YAuAl2 (space group Cmcm) | PBEsol | DOS within ~0.2 eV of EF: 0.331 states/eV per atom | G_VRH: 61.93 GPa | VRH Young's modulus: 155.2 GPa | Voigt-Reuss-Hill Poisson ratio ν_VRH: 0.253 | vL (polycrystal): 5.019 km/s | S-wave velocity of the polycrystalline material: 2.885 km/s
TiMo₂Ru (space group I4/mmm, No. 139) | PET-MAD-S 1.6 (machine-learned potential) | G_VRH: 85.23 GPa | VRH Young's modulus: 220.3 GPa | elastic stiffness coefficient c11: 285.6 GPa | elastic stiffness coefficient c12: 151.1 GPa | elastic stiffness coefficient c13: 98.19 GPa | elastic stiffness coefficient c33: 324.0 GPa
HfCuAg (space group I4mm, No. 107), same cell size and shape as HfAuAg | HSE06 | calculated energy gap: 0.00 eV
RaMg₂TeS₂ (space group Immm, No. 71) | HISS | calculated energy gap: 2.49 eV
ZnSnO₃ (space group Amm2, No. 38), same cell size and shape as ZnGeO₃ | HSE06 | calculated energy gap: 2.23 eV [observed: ZnSnO3 (phase not stated): band gap 3.5 eV (1e+20 carriers per cm³)]
In₂Ga₂Al₃As₇ (space group R3m, No. 160) | PBEsol | mean atomic volume: 24.3 Å3/atom
Ba₂LaNbO₆ (space group I4/m, No. 87), uniaxial [100] strain of +1.6% | PET-OMAD-S (machine-learned potential) | strain energy per atom: 1.044 meV atom⁻¹ | σ (uniaxial, tension positive): 1.366 GPa
rocksalt BaO, at p = 8 GPa | HSEsol | calculated direct band gap: 2.884 eV [observed: BaO (NaCl type, Fm-3m) at ambient pressure: smallest direct gap 3.98 eV (single crystal, 2 K, direct gap at X point)]
TaPt3 (space group Pm-3m) | PBEsol (remark: without LO-TO splitting) | highest-frequency Γ mode without LO–TO splitting: 162 cm^-1
SrCaAg₂ (space group Amm2, No. 38) | BEEF-vdW | formation energy: -0.33 eV atom⁻¹
antiperovskite Sc₃InN (space group Pm-3m, No. 221) | PBEsol | mean atomic volume: 17.2 Å3/atom [observed: volume 17.60 Å³/atom (diffraction)]
delta-WN | PET-OMAD-S (machine-learned potential) | B0: 360 GPa [observed: bulk modulus 383 GPa]